Simulation summary

hybrid DFT (HSE06) predicts that orthorhombic Ti4PtZn (space group Cmmm) has an enthalpy of formation of -0.5 eV/atom. hybrid DFT (HSE06) gives trigonal Ba3FeBi2O9 (space group P-3m1) (applied [11-20]–[1-100] shear of +4.5%) an electronic DOS in a window of about ±0.4 eV centered on the Fermi energy of 0.061 states/eV per atom, a spin polarization P close to the Fermi level of -38.35 %, a maximum local spin moment of 4.088 Bohr magnetons, a strain energy Es of 6.997 meV atom⁻¹ and a shear stress of 3.369 GPa. DFT-PBEsol predicts that tetragonal Sr2Mg2SiGe (space group P4mm) has an electronic DOS in a window of about ±0.2 eV centered on the Fermi energy of 0.106 states/eV per atom, a G_Hill of 32.25 GPa, a Hill-averaged Young's modulus of 77.74 GPa, an elastic tensor component C11 of 92.69 GPa, an elastic tensor component C12 of 15.05 GPa and an elastic tensor component C13 of 27.54 GPa. hybrid DFT (HSE06) predicts that ZrNbRe2 (space group P4/mmm) has a mean atomic volume of 17 Å³/atom. Experiment gives Ta3Sb (Pm-3n) a volume of 18.24 Å³/atom (diffraction). r2SCAN+D3(BJ) predicts that A15 Ta3Sb has a mean atomic volume of 18 Å³/atom. DFT (r2SCAN) gives wurtzite GaAs (biaxially strained by -1.5% in the (11-20) plane, cell otherwise fixed) a ⟨dNN⟩ of 2.423 Å, a shortest bond length from As to its first coordination sphere of 2.423 Å and a maximum distance from As to its first-shell neighbors of 2.432 Å. hybrid DFT (HSE06) gives orthorhombic Fr2Au2SeS (space group Amm2) a calculated E_gap of 2.5 eV. hybrid DFT (HSE06) gives tetragonal Ag3RbS2 (space group P-4m2) (at 0.5 GPa) a calculated minimum direct energy gap of 0.361 eV. DFT-PBEsol predicts that trigonal Ga4Al2AsSb5 (space group P3m1) has a mean atomic volume of 28 Å³/atom. r2SCAN+SOC gives orthorhombic BePbS2 (space group Pmc21) an effective mass of electrons of 0.60 m_e. TASK predicts that cubic Mn2CoAl (space group F-43m) (applied [110]–[001] shear of +1.5%) (remark: doubtful: the run may have ended in a false, metastable or unconverged electronic or spin state) has a maximum local spin moment of 3.772 Bohr magnetons. DFT-PBEsol predicts that orthorhombic Mg3Rh2Cu (space group Cmmm) has an enthalpy of formation of -0.3 eV/atom. PET-MAD-S 1.6 (machine-learned potential) gives trigonal V2W (space group P-3m1) a G_Hill of 59.51 GPa, a Hill-averaged Young's modulus of 160.6 GPa, an elastic tensor component C11 of 245.4 GPa, an elastic tensor component C12 of 135.6 GPa, an elastic tensor component C13 of 143.3 GPa and an elastic tensor component C33 of 261.1 GPa. DFT (r2SCAN) predicts that tetragonal CsRbH2Cl4 (space group I422) (remark: without LO-TO splitting) has a highest phonon wavenumber at q = 0 (without LO–TO splitting) of 869 1/cm. MACE-MPA-0 (machine-learned potential) gives orthorhombic BiSbIn2O6 (space group Pmn21) a G_Hill of 48.81 GPa, a Hill-averaged Young's modulus of 128.5 GPa, a highest Γ-point phonon frequency of the simulation cell of 535.9 1/cm, a mixing energy relative to BiInO3 and SbInO3 in the Pnma structure of 2.778 meV atom⁻¹, a Poisson's ratio νH in the Hill approximation of 0.316 and a longitudinal acoustic velocity (polycrystalline average) of 4.843 km s⁻¹. PET-OMAD-S (machine-learned potential) predicts that tetragonal SnSi6C7 (space group I-4m2) has a min. optical phonon freq. at Γ (imag. as negative) of 113.7 1/cm, a directionally averaged lattice thermal conductivity κL at 300 K of 165.3 W/mK, an in-plane (⊥ c) lattice thermal conductivity at 300 K of 217.3 W/mK and an orientation-averaged phonon thermal conductivity at 300 K for isotopically pure material of 201.9 W/mK.